[MACE-MPA-0 (machine-learned potential)] AgCuO₂ (P2₁/c): volume = 12 Å³/atom [lab value: volume = 11.88 Å³/atom (diffraction)]
[TM] LiLuS₂ (R3̄m), -3% (0001) biaxial strain: volume = 18 Å³/atom
[DFT (PBEsol)] SiTe3 (P4/mmm): volume = 28 Å³/atom
[r2SCAN meta-GGA] InAl₂Sb₃ (Imm2): volume = 31 Å³/atom